In the lab, PdCu3 (Pm-3m) shows a volume of 12.56 Å³/atom (diffraction). When Cu3Au-type PdCu3 is calculated with HSEsol, the cell volume per atom is 12.3 Å^3/atom.
We ran r2SCAN meta-GGA on TaAl2 in Pmmn and found that its cell volume per atom is 16.8 Å^3/atom.
We ran HSE06+D3(BJ) on TaF4 in I4/mmm and found that its cell volume per atom is 13.4 Å^3/atom.
We ran r2SCAN meta-GGA on Sc2NO in R-3m and found that its cell volume per atom is 11.2 Å^3/atom.
We ran r2SCAN meta-GGA on NiAu4Cu in P4/mmm and found that its cell volume per atom is 15.3 Å^3/atom.
When HfTe2 in P-3m1 is calculated with DFT-LDA, the cell volume per atom is 27.5 Å^3/atom.
Measurements on unstrained TiCu2Al (Fm-3m) find a volume of 13.66 Å³/atom (diffraction). When TiCu2Al in Fm-3m (-3% [110] uniaxial strain) is calculated with HISS, the cell volume per atom is 13.3 Å^3/atom.
When LaAgSi in I41md is calculated with rMS-RPBEl, the cell volume per atom is 23.8 Å^3/atom.